Mg2Pb2SnS5 [R3m] was studied in PBEsol (remark: doubtful: the gap is so narrow that the bands may be inverted), where its me* equals 0.29 m_e.
Neutral v_Ga (site 6 of 6) in Ga6PAs2Sb3 [P1] (supercell size: 24 atoms, reference: pure elements) was studied in vdW-DF3-opt2 (remark: doubtful: it includes the strain energy of another functional's geometry), where its formation energy equals 2.00 eV.
Ti2MnFe [P4/mmm] was studied in r2SCAN (remark: doubtful), where its lowest Γ-point phonon frequency excluding acoustic modes (imaginary reported as negative) equals 172.3 cm^-1.
MnCuFeGe3 [Imma] was studied in r2SCAN, where its average bond length from Cu to its 10 closest atoms equals 2.541 angstrom.
Within r2SCAN, the (110) surface plane of Cs2RbGaF6 [Fm-3m] (6.5 Å thick) is found to have a calculated band gap Eg of 6.00 eV.
Within r2SCAN, PuOBr [P4/nmm] is found to have a magnetic moment of 1.67 Bohr magnetons per atom.
Within HSEsol, Ag substituting for Pd in TiPt9Pd2 [P4/mmm] (1 in 4) is found to have an electronic DOS in a window of about ±0.4 eV centered on the Fermi energy of 0.712 states/eV per atom.
Within r2SCAN, ZnZr [Pm-3m] is found to have a lattice parameter along the a axis of 3.325 angstrom. In experiments on it, a = 3.336 Å (diffraction).
Within r2SCAN, Cl_Se in Pd5HgSe [P4/mmm] (1 out of 4) is found to have a lattice parameter along the a axis of 4.033 angstrom, a c of 7.159 angstrom, a mean dopant–neighbour distance over the 8 closest atoms of 2.587 angstrom and a change in average atomic volume of 0.362 %.
A (010)-oriented film of Au3In5Sn (roughly 14 Å in thickness, a {110} face of the cubic parent, outermost indium substituted with silver) was studied in HSE06, where its workfunction equals 4.27 eV.
Al substituting for Ti in C15 TiCo2 [Fd-3m] (1 in 8) was studied in PBEsol, where its electronic DOS in a window of about ±0.4 eV centered on the Fermi energy equals 1.395 states/eV per atom.
Within r2SCAN, neutral Ru_i in Y6RuSb2 [P-62m] (periodic cell with 27 atoms) is found to have an electronic DOS in a window of about ±0.4 eV centered on the Fermi energy of 0.790 states/eV per atom.
Hf_Cd in stannite Cu2CdSiTe4 [I-42m] (1 out of 4) was studied in HSE06, where its calculated widest gap in the density of states around EF equals 0.394 eV, its calculated E_LUMO − E_HOMO equals 0.000 eV and its highest spin moment of any atom equals 0.000 Bohr magnetons.
ordered Sn0.125Ge0.75Si0.125 [Amm2] was studied in r2SCAN, where its lattice parameter along the a axis equals 4.079 angstrom, its lattice parameter b equals 8.145 angstrom and its c equals 11.54 angstrom.
Within HSE06, S_Te (5-fold site) in a sheet of InSbTe2 (1 out of 16) (remark: doubtful: it includes the strain energy of another functional's geometry) is found to have a substitution energy E_sub of -0.16 eV.
Within PBEsol, As_S (site 3 of 3) in Y3NiAlS7 [P6_3] (1 out of 14) is found to have a substitution energy E_sub of 1.67 eV.